DFT results

## orthorhombic Cr$_3$V (Cmcm), (110) surface, slab thickness = 9.3 Å
PBEsol results
surface energy: 3.6 J/m2

## PdAuIn2 (Fm-3m), (110) surface, 7.0 Å film
MACE-MPA-0 (machine-learned potential) results
surface energy: 0.4 J/m2

## trigonal TaSi$_2$ (P3$_2$12), Cr atom occupying a Si lattice site, 1 out of 18
r2SCAN results
lattice constant a: 4.779 Å
lattice constant c: 6.610 Å
mean distance from the doped site to its 14 nearest neighbours: 2.845 Å
change in volume per atom: 0.855 %

## rhombohedral Zn$_3$Au$_4$Y (R$\bar{3}$m), (10$\bar{1}$0) surface, slab thickness = 3.8 Å
LDA results
remark: doubtful: it includes the strain energy of another functional's geometry
surface energy: 1.5 J/m2

## tetragonal Al$_2$Au$_2$Zr (P4/nmm), (100) surface, slab thickness = 8.1 Å
PBEsol results
work function: 4.5 eV

## cubic Cr$_{23}$C$_6$ (Fm$\bar{3}$m), vanadium atom occupying a Cr lattice site (12-fold site), 1 out of 23
r2SCAN+rVV10 results
substitution energy: -0.6 eV

## monoclinic Ni$_2$WTiSi$_2$ (P2$_1$/m), (010) surface, slab thickness = 9.0 Å
PBEsol results
work function: 4.7 eV

## Pd2In3 (P-3m1), Y substituting for In (11-fold site), 1 in 18
r2SCAN+SOC results
remark: doubtful: it includes the strain energy of another functional's geometry
substitution energy: -0.6 eV

## cubic CuRa$_2$PoO$_6$ (Fm$\bar{3}$m), neutral Po-on-Cu antisite defect, 40 atoms per supercell
r2SCAN results
density of states within about 0.4 eV of the Fermi level: 0.157 states/eV per atom

## MgYTl (P-62m)
r2SCAN results
volume: 25 Å³/atom
experiment: volume 24.92 Å³/atom (diffraction)

## triclinic Cd$_2$SiGeP$_3$As (P1)
M11-L results
hole mass (harmonic mean over directions): 0.246 m_e

## FeSn2 (Fmmm), Cd substituting for Sn (site 2 of 2), 1 in 24
AM05 results
density of states within about 0.4 eV of the Fermi level: 0.584 states/eV per atom
net spin moment of the cell: 0.000 μB
largest spin moment on one atom: 1.687 μB

## monoclinic Sn$_3$InAg (C2/m)
PBEsol results
density of states within about 0.2 eV of the Fermi level: 0.483 states/eV per atom

## Ti3NbCo8 (Cm)
r2SCAN+rVV10 results
density of states within about 0.4 eV of the Fermi level: 1.321 states/eV per atom

## orthorhombic MgBa$_2$P$_2$ (Ibam), O atom occupying a P lattice site, 1 out of 12
PBEsol results
remark: doubtful: it relaxed to a cell whose proportions differ from the given one's by over 8%
substitution energy: -1.5 eV

## Au4CuGa, (010) film, about 11 Å thick ({001} on the underlying tetragonal axes)
PBEsol results
density of states within about 0.2 eV of the Fermi level: 0.350 states/eV per atom

## orthorhombic Ag$_5$Pd$_7$ (Pmm2), neutral vacant Ag site (next to 5 Ag and 7 Pd), 36 atoms per supercell
PBEsol results
density of states within about 0.4 eV of the Fermi level: 0.901 states/eV per atom

## hexagonal WTiZr$_3$Si$_3$ (P$\bar{6}$c2), Sc atom occupying a Ti lattice site, 1 out of 4
r2SCAN results
lattice constant a: 7.773 Å
lattice constant c: 5.311 Å
mean distance from the doped site to its 8 nearest neighbours: 2.759 Å
change in volume per atom: 0.984 %

## hexagonal Mo$_3$BaSe$_3$ (P6$_3$/m), (0001) surface, slab thickness = 11.2 Å
PBEsol results
surface energy: 1.0 J/m2

## tetragonal Al$_2$CuSe$_4$ (P$\bar{4}$2m)
AM05 results
density of states within about 0.4 eV of the Fermi level: 0.517 states/eV per atom

## monoclinic SnPd$_5$Mg$_6$ (C2/m), neutral N interstitial defect, 24-atom supercell, referenced to the pure elements
PBEsol results
defect formation energy: 0.8 eV

## hexagonal CuAgK$_2$Te$_2$ (P$\bar{6}$m2), Ra atom occupying a K lattice site, 1 out of 8
PBEsol results
remark: doubtful
substitution energy: -0.1 eV

## tetragonal Sn$_2$ZrHfS$_8$ (I$\bar{4}$m2), (100) surface, slab thickness = 8.3 Å
PBEsol results
ionization energy: 6.0 eV

## cubic GaZnIrTi (F$\bar{4}$3m), (110) surface, slab thickness = 6.5 Å
MS-PBEl results
remark: doubtful: it includes the strain energy of another functional's geometry
surface energy: 1.6 J/m2

## HfS3 (P21/m), Al substituting for Hf, 1 in 8
r2SCAN+D3(BJ) results
lattice constant a: 5.074 Å
lattice constant b: 3.605 Å
lattice constant c: 9.086 Å
mean distance from the doped site to its 8 nearest neighbours: 2.704 Å
change in volume per atom: 1.249 %

## trigonal GaIn$_7$Se$_6$S$_2$ (P3m1), neutral vacant S site (site 2 of 2), 48-atom supercell, referenced to the pure elements
LDA results
remark: doubtful: it includes the strain energy of another functional's geometry
defect formation energy: 2.8 eV

## trigonal PuRb$_2$Cl$_6$ (P$\bar{3}$m1)
PBEsol+U results
net moment: 0.4 μB/atom

## hexagonal Ni$_7$Fe$_2$ (P$\bar{6}$2m), neutral Ni-on-Fe antisite defect, nickel-rich, 27 atoms/cell
r2SCAN results
defect formation energy: 0.3 eV

## cubic FeTi$_3$ (Pm$\bar{3}$n)
HISS results
density of states within about 0.4 eV of the Fermi level: 0.845 states/eV per atom

## monoclinic SiGe (P2$_1$/m), neutral vacant Ge site (site 1 of 3), germanium-rich, 48 atoms/cell
LDA results
remark: doubtful: it includes the strain energy of another functional's geometry
defect formation energy: 3.7 eV

## monoclinic Al$_6$CuNi$_2$Rh$_3$ (C2/m), (001) surface, slab thickness = 12.4 Å
r2SCAN results
mean distance to the nearest neighbour: 2.496 Å
distance between the film's outermost nuclei: 10.59 Å
shortest distance between two atoms: 2.425 Å

## monoclinic Pb$_2$UTeO$_8$ (P2$_1$/c), neutral vacant O site (site 2 of 4), 24-atom supercell, referenced to the pure elements
PBEsol results
defect formation energy: 2.9 eV